LaTaO4 (space group Cmc21) / DFT-PBEsol / length of lattice vector a 3.941 Å / lattice parameter b 14.66 Å / c-axis length 5.602 Å [measured: a = 3.946, b = 14.706, c = 5.664 Å (diffraction, on the paper's own axes)]
Cd5Hg3Se4Te4 (space group Pm) / DFT-r2SCAN / length of lattice vector a 7.361 Å / lattice parameter b 4.505 Å / c-axis length 15.53 Å
wurtzite BeO (space group P6₃mc), Ru incorporated on the Be sublattice (Ru_Be), 5.56% Ru / DFT-r2SCAN / length of lattice vector a 2.736 Å / c-axis length 4.482 Å / average distance from the impurity site to the 4 nearest atoms 2.022 Å / change in average atomic volume 5.655 %
Pt8LiCu23 (space group P4/mmm) / DFT-r2SCAN / length of lattice vector a 7.358 Å / c-axis length 7.379 Å
V₂MoIr (space group Fm3̄m), Sn incorporated on the vanadium sublattice (Sn_V), 1 in 16 / DFT-r2SCAN / length of lattice vector a 6.088 Å / average distance from the impurity site to the 8 nearest atoms 2.706 Å / change in average atomic volume 1.505 %
HfTiFeIr (space group F-43m) / DFT-PBEsol / length of lattice vector a 6.214 Å
TiGeO₄ (space group Pmmm), N incorporated on the O sublattice (N_O) (next to 1 Ge and 2 Ti), 1 in 24 / DFT-HSE06 / length of lattice vector a 2.906 Å / lattice parameter b 6.366 Å / c-axis length 6.394 Å / average distance from the impurity site to the 3 nearest atoms 1.977 Å / change in average atomic volume 0.434 %
WRuIr₂O₈ (space group Cmm2) / DFT-r2SCAN / length of lattice vector a 6.450 Å / lattice parameter b 6.557 Å / c-axis length 6.206 Å
Pd₃NiGe₄ (space group Pm) / DFT-r2SCAN / length of lattice vector a 5.689 Å / lattice parameter b 3.523 Å / c-axis length 6.166 Å
CaCoSb₂ (space group P4/nmm), Au incorporated on the Co sublattice (Au_Co), 1 in 8 / DFT-r2SCAN / length of lattice vector a 4.345 Å / c-axis length 10.08 Å / average distance from the impurity site to the 4 nearest atoms 2.743 Å / change in average atomic volume 1.395 %
HfZrCSi, film, in (110) orientation,, about 12 Å thick (on the ordered crystal's own axes) / DFT-PBEsol / length of lattice vector a 4.991 Å / lattice parameter b 5.024 Å / mean distance to the closest neighbouring atom 2.403 Å / thickness excluding van der Waals radii 10.95 Å
Mg₅Zn₃O₈ (space group Pm) / DFT-r2SCAN / length of lattice vector a 5.175 Å / lattice parameter b 2.991 Å / c-axis length 9.910 Å
FePd2O6, sheet / DFT-r2SCAN / length of lattice vector a 5.209 Å / thickness excluding van der Waals radii 1.924 Å
hcp Ru (space group P63/mmc) / DFT-r2SCAN / length of lattice vector a 2.705 Å / c-axis length 4.257 Å [measured: a = 2.71, c = 4.28 Å (hexagonal)]
LaY5Ta2O14 (space group C2/m), far pair / DFT-HSE06 / length of lattice vector a 18.33 Å / lattice parameter b 7.466 Å / c-axis length 10.51 Å / shortest La–La distance 6.445 Å
HfTl₂Ga (space group Fmmm) / DFT-PBEsol / length of lattice vector a 5.862 Å / lattice parameter b 5.878 Å / c-axis length 9.804 Å / theoretical density 12.92 g/cm3 / mean distance to the closest neighbouring atom 2.931 Å / mean Hf–neighbor distance (12 nearest neighbors) 3.119 Å
Sc₂Al₃N₅ (space group Imm2), S incorporated on the N sublattice (S_N) (next to 4 Al), 1 in 25 / DFT-r2SCAN / length of lattice vector a 3.239 Å / lattice parameter b 16.66 Å / c-axis length 4.524 Å / average distance from the impurity site to the 4 nearest atoms 2.275 Å / change in average atomic volume 2.740 %
Pt₄Cu₃Al₃ (space group P3m1) / DFT-r2SCAN / length of lattice vector a 4.166 Å / c-axis length 10.25 Å / theoretical density 11.34 g/cm3 / mean distance to the closest neighbouring atom 2.487 Å / shortest interatomic distance 2.456 Å
KSc₂F₇ (space group Cmmm) / DFT-HSE06 / length of lattice vector a 6.561 Å / lattice parameter b 10.69 Å / c-axis length 4.058 Å
Sr₂MgBi₂ (space group Cmc2₁) / DFT-r2SCAN / length of lattice vector a 4.870 Å / lattice parameter b 18.20 Å / c-axis length 8.106 Å / theoretical density 5.707 g/cm3 / mean distance to the closest neighbouring atom 3.116 Å / mean Bi–neighbor distance (2 nearest neighbors) 2.986 Å
Mg2Si (space group Pnma), Ag substituting for Mg (12-fold site), 1 in 16 / DFT-r2SCAN / length of lattice vector a 6.989 Å / lattice parameter b 4.148 Å / c-axis length 7.990 Å / average distance from the impurity site to the 12 nearest atoms 2.978 Å / change in average atomic volume -1.266 %
Nb₄Ir₅Zn (space group P4/mmm) / DFT-r2SCAN / length of lattice vector a 2.878 Å / c-axis length 18.60 Å / theoretical density 15.07 g/cm3 / mean distance to the closest neighbouring atom 2.740 Å / shortest interatomic distance 2.636 Å
TiPtSi₂ (space group Pmn2₁) / DFT-r2SCAN / length of lattice vector a 3.989 Å / lattice parameter b 5.658 Å / c-axis length 5.089 Å / theoretical density 8.649 g/cm3 / mean distance to the closest neighbouring atom 2.543 Å / shortest interatomic distance 2.513 Å
Mg2TiO4 (space group P4122), Ca substituting for Mg (6-fold site), 1 in 8 / DFT-r2SCAN / length of lattice vector a 6.056 Å / c-axis length 8.451 Å / average distance from the impurity site to the 6 nearest atoms 2.245 Å / change in average atomic volume 3.484 %
chalcopyrite CuBS₂, Ti incorporated on the Cu sublattice (Ti_Cu), 1 in 10 / DFT-r2SCAN / length of lattice vector a 5.030 Å / c-axis length 9.008 Å / average distance from the impurity site to the 4 nearest atoms 2.378 Å / change in average atomic volume 1.328 %
Ti5O2 (space group C2/c) / DFT-r2SCAN / length of lattice vector a 12.99 Å / lattice parameter b 5.169 Å / c-axis length 5.594 Å / theoretical density 4.974 g/cm3 / mean distance to the closest neighbouring atom 2.067 Å / angle β between the conventional lattice vectors a and c 105.4 degrees
YAu2Ga2 (space group P4/nmm) / DFT-r2SCAN / length of lattice vector a 4.287 Å / c-axis length 10.64 Å / theoretical density 10.56 g/cm3 / mean distance to the closest neighbouring atom 2.666 Å / shortest interatomic distance 2.456 Å
Mn₃Sn (space group P6₃/mmc) / DFT-PBEsol / length of lattice vector a 5.369 Å / c-axis length 4.255 Å / theoretical density 8.866 g/cm3 / mean distance to the closest neighbouring atom 2.501 Å / shortest interatomic distance 2.439 Å
HfB₁₂ (space group Fm3̄m), C incorporated on the B sublattice (C_B), 8.33% C / DFT-r2SCAN / length of lattice vector a 7.327 Å / average distance from the impurity site to the 5 nearest atoms 1.660 Å / change in average atomic volume -1.942 %
Cr3Si-type Nb₃Al, Mg incorporated on the Al sublattice (Mg_Al), 1 in 16 / DFT-r2SCAN / length of lattice vector a 5.190 Å / average distance from the impurity site to the 12 nearest atoms 2.975 Å / change in average atomic volume 0.365 %
Zr₂Cu₂Zn (space group P4/mbm), Hg incorporated on the Zn sublattice (Hg_Zn), 1 in 6 / DFT-r2SCAN / length of lattice vector a 6.914 Å / c-axis length 3.564 Å / average distance from the impurity site to the 4 nearest atoms 2.758 Å / change in average atomic volume 0.794 %
MgLaPd₂Ga (space group I4̄m2), Pb incorporated on the Ga sublattice (Pb_Ga), 1 in 5 / DFT-r2SCAN / length of lattice vector a 4.183 Å / c-axis length 11.94 Å / average distance from the impurity site to the 8 nearest atoms 2.924 Å / change in average atomic volume 2.215 %